{"formula": "PdNi3GeSi", "sg": "P3m1", "xc": "DFT (PBEsol)", "density of states within about 0.2 eV of the Fermi level [states/eV per atom]": 0.552, "Drude plasma energy (mean over directions) [eV]": 5.260, "Drude plasma energy (in the basal plane) [eV]": 5.640, "Drude plasma energy (along c) [eV]": 4.400, "resistivity times mean free path, ρλ (mean over directions) [10⁻¹⁶ Ω m²]": 8.909, "resistivity times mean free path, ρλ (in the basal plane) [10⁻¹⁶ Ω m²]": 8.009}
{"formula": "ordered Zr0.5Ti0.5Ge", "sg": "Pmn21", "xc": "PET-OMat-S (machine-learned potential)", "lowest optical phonon at the zone centre (negative if imaginary) [cm⁻¹]": 100.9}
{"formula": "Sr2AlTaO6", "sg": "P4/mmm", "case": "P = 4 GPa", "xc": "DFT (r2SCAN)", "lattice constant a [Å]": 3.908, "lattice constant c [Å]": 7.746, "density [g/cm³]": 6.725, "mean distance to the nearest neighbour [Å]": 2.069, "shortest distance from Ta to its first shell of neighbours [Å]": 1.952, "longest distance from Ta to its first shell of neighbours [Å]": 1.954}
{"formula": "Mo2AlNi", "sg": "Pmm2", "case": "P = 8 GPa", "xc": "LAK", "density of states at the Fermi level [states/eV per atom]": 0.996, "mean Fermi velocity [10⁵ m/s]": 2.484}
{"formula": "BeS", "sg": "P42/mnm", "xc": "DFT (PBE)", "mean electron effective mass [electron masses]": 0.57}
{"formula": "Pb6SeTe5", "sg": "P-3m1", "xc": "DFT (r2SCAN)", "remark": "doubtful", "mean electron effective mass [electron masses]": 0.18}
{"formula": "Cd2PI", "sg": "R-3m", "xc": "MACE-MPA-0 (machine-learned potential)", "bulk modulus [GPa]": 46}
{"formula": "B2NP", "sg": "P-3m1", "xc": "rev-vdW-DF2", "volume [Å³ per atom]": 7.8}
{"formula": "SrO2", "sg": "I4/mmm", "xc": "DFT (PBEsol)", "volume [Å³ per atom]": 13.7, "experimental value": "volume 13.76 Å³/atom (diffraction)"}
{"formula": "MnO2", "sg": "Fd-3m", "case": "-0.75% biaxial strain in the (001) plane", "xc": "CHGNet 0.3.0+D3(BJ) (machine-learned potential)", "energy relative to the unstrained cell [meV/atom]": 0.440, "mean in-plane stress, positive in tension [GPa]": -0.820}
{"formula": "Al2NP", "sg": "Pmc21", "xc": "DFT (r2SCAN)", "remark": "without LO-TO splitting", "highest zone-center phonon frequency [cm⁻¹]": 673}
{"formula": "Ba2CaWS6", "sg": "I4/m", "case": "+1% biaxial strain in the (100) plane", "xc": "rSCAN", "hole mass (harmonic mean over directions) [m_e]": 0.356}
{"formula": "BaTiO3", "sg": "Pm-3m", "case": "in the SrTiO3 lattice", "xc": "DFT (PBEsol)", "remark": "doubtful", "static dielectric constant": 274.4, "experimental value": "unstrained BaTiO3 (cubic, Pm-3m): static permittivity 1610 (448 K, at 1 MHz)"}
{"formula": "In2GaAlO6", "sg": "P-6m2", "xc": "PBE0@PBE", "computed band gap [eV]": 4.18}
{"formula": "FeCo4Ni", "sg": "P3m1", "case": "+1% biaxial strain in the (0001) plane", "xc": "DFT (r2SCAN)", "net magnetic moment [μB per atom]": 1.71}
{"formula": "In5AlP5As", "sg": "P3m1", "case": "+2.4% [1-100] uniaxial strain", "xc": "DFT (PBEsol)", "hole mass (harmonic mean over directions) [m_e]": 0.117, "energy relative to the unstrained cell [meV/atom]": 3.954, "uniaxial stress, positive in tension [GPa]": 2.136}
{"formula": "Mg2CdZn2O5", "sg": "Imm2", "xc": "MACE-MPA-0 (machine-learned potential)", "remark": "without LO-TO splitting", "highest zone-center phonon frequency [cm⁻¹]": 563}
{"formula": "CaMgNH", "sg": "I41md", "xc": "DFT (r2SCAN)", "energy relative to the I-4m2 order [meV/atom]": -20.59}
{"formula": "Ta3VO10", "sg": "Pm", "case": "+3.6% biaxial strain in the (001) plane, other dimensions held", "xc": "vdW-DF-cx", "computed band gap [eV]": 1.38}
{"formula": "Ta2CrC3", "sg": "Immm", "xc": "SevenNet-0 (machine-learned potential)", "formation energy [eV per atom]": -0.33}
{"formula": "AuCr2GaO4", "sg": "C2/m", "case": "+2% biaxial strain in the (001) plane, other dimensions held", "xc": "DFT (PBEsol)", "remark": "not the ground state", "mean distance to the nearest neighbour [Å]": 2.017, "shortest distance from O to its first shell of neighbours [Å]": 1.956, "longest distance from O to its first shell of neighbours [Å]": 2.190}
{"formula": "monoclinic BaBiO3", "sg": "C2/m", "case": "+3% biaxial strain in the (100) plane", "xc": "r2SCAN+D4", "remark": "doubtful: the gap is so narrow that the bands may be crossed or inverted", "computed band gap [eV]": 0.11}
{"formula": "ordered Sn0.2Si0.8C", "sg": "I-4m2", "case": "+1.5% biaxial strain parallel to (001)", "xc": "DFT (PBE)", "lattice constant a [Å]": 3.235, "lattice constant c [Å]": 22.45, "density [g/cm³]": 4.114, "mean distance to the nearest neighbour [Å]": 1.947, "shortest distance from C to its first shell of neighbours [Å]": 1.913, "longest distance from C to its first shell of neighbours [Å]": 2.144}
{"formula": "WMo2SnTe8", "case": "2D form, +2.25% in-plane uniaxial strain perpendicular to the shortest lattice vector", "xc": "PBE+D3(BJ)", "remark": "doubtful", "work function [eV]": 4.55}